Calculations on BaCd2As2S6 (space group Cmce, #64) with DFT-r2SCAN yield a r²SCAN bandgap excluding SOC of 1.86 eV.
With DFT-r2SCAN, we obtain for SrAl2Cl8 (space group P2/c, #13) a r²SCAN bandgap excluding SOC of 6.03 eV.
Calculations on CsF4 (space group P2_1/c, #14) with DFT-r2SCAN yield a r²SCAN bandgap excluding SOC of 2.67 eV.
With DFT-r2SCAN, we obtain for low-temperature monoclinic Na2B12H12 a r²SCAN bandgap excluding SOC of 6.05 eV.
With DFT-r2SCAN, we obtain for CuPt-ordered Ga0.5Al0.5As a r²SCAN bandgap excluding SOC of 1.34 eV.
With DFT-r2SCAN, we obtain for Sr2Pb(OH)8 (space group P2_1/c, #14) a r²SCAN bandgap excluding SOC of 3.11 eV.
Calculations on Li5InBr8 (space group F-43m, #216) with DFT-r2SCAN yield a r²SCAN bandgap excluding SOC of 2.05 eV.
Calculations on Cs5PS4Cl2 (space group Amm2) with DFT-r2SCAN yield a r²SCAN bandgap excluding SOC of 3.09 eV.
With DFT-r2SCAN, we obtain for Mg4P2O (space group I4/mmm) a r²SCAN bandgap excluding SOC of 1.98 eV.
Calculations on RbGaCl3 (space group P21/c) with DFT-r2SCAN yield a r²SCAN bandgap excluding SOC of 4.59 eV.
When K2PdCl4 (P4/mmm) is measured, the optical gap is 1.83 eV (single crystal, 8 K, optical absorption). With DFT-r2SCAN, we obtain for K2PdCl4 (space group P4/mmm, #123) a r²SCAN bandgap excluding SOC of 1.66 eV.
Measurements on TiO2 (C2/m) find a band gap of 3.0 eV (TiO2 (B), n-type). Calculations on TiO2(B) (space group C2/m) with DFT-r2SCAN yield a r²SCAN bandgap excluding SOC of 3.20 eV.
Calculations on Sn(PO4)F (space group Pnma, #62) with DFT-r2SCAN yield a r²SCAN bandgap excluding SOC of 3.78 eV.
With DFT-r2SCAN, we obtain for ordered Cs0.5Rb0.375K0.125H (space group R-3m, #166) a r²SCAN bandgap excluding SOC of 2.73 eV.
With DFT-r2SCAN, we obtain for ordered Ba1.5Sr0.5Si (space group Pmc2_1, #26) a r²SCAN bandgap excluding SOC of 0.41 eV.
With DFT-r2SCAN, we obtain for LiSrIrH6 (space group F-43m) a r²SCAN bandgap excluding SOC of 3.79 eV.
Calculations on TlBiSeCl2 (space group Cmcm) with DFT-r2SCAN yield a r²SCAN bandgap excluding SOC of 0.85 eV.
Calculations on (N2H5)2(C6O4Cl2) (space group P21/c) with DFT-r2SCAN yield a r²SCAN bandgap excluding SOC of 1.67 eV.
Calculations on HfZrON2 (space group I4mm, #107) with DFT-r2SCAN yield a r²SCAN bandgap excluding SOC of 2.17 eV.
With DFT-r2SCAN, we obtain for C22H14O (space group P-1, #2) a r²SCAN bandgap excluding SOC of 2.61 eV.
Calculations on Na3Sc2SbTe6 (space group C2/m, #12) with DFT-r2SCAN yield a r²SCAN bandgap excluding SOC of 1.56 eV.
Calculations on Ag2BeBr4 (space group I-42m, #121) with DFT-r2SCAN yield a r²SCAN bandgap excluding SOC of 2.88 eV.
Calculations on YRhF6 (space group R-3, #148) with DFT-r2SCAN yield a r²SCAN bandgap excluding SOC of 2.58 eV.
Experiment gives Ag2CO3 (monoclinic, P21/m) a band gap of 2.5 eV. Calculations on Ag2CO3 (space group C2/c, #15) with DFT-r2SCAN yield a r²SCAN bandgap excluding SOC of 0.69 eV.